Calculated properties

layered hexagonal (held flat) AlN with C on 4.17% of the anion sites and O on 4.17% of the anion sites, Al₄₈C₂N₄₄O₂ periodic cell, no epitaxial constraint, relaxed lattice by r2SCAN+rVV10 (remark: not checked against measurements) => unit-cell edge length a 3.292 Å, lattice parameter c 4.157 Å
BAs (space group F-43m), at a constant hydrostatic pressure of 8 GPa by RPBE => lattice parameter along the a axis 4.748 Å [experimental value: BAs (F-43m) at ambient pressure: a = 4.78 Å (powder X-ray diffraction)]
Ga/La co-substituted AlN in the layered hexagonal phase, kept flat, with cation-site fractions of 16.7% and 16.7%, respectively, fully relaxed Al₃₂Ga₈La₈N₄₈ supercell, one special quasi-random structure by GGA-PBEsol (remark: not checked against measurements) => unit-cell edge length a 3.469 Å, lattice parameter c 4.486 Å
polar Pca2₁ phase of Hf₀.₅Zr₀.₅O₂ with 3.12 cat.% Sr and 6.25 cat.% Ta, fully relaxed Zr₁₅Hf₁₄Ta₂SrO₆₄ supercell, one special quasi-random structure by r²SCAN (remark: not checked against measurements) => unit-cell edge length a 5.277 Å, b lattice parameter 5.058 Å, lattice parameter c 5.089 Å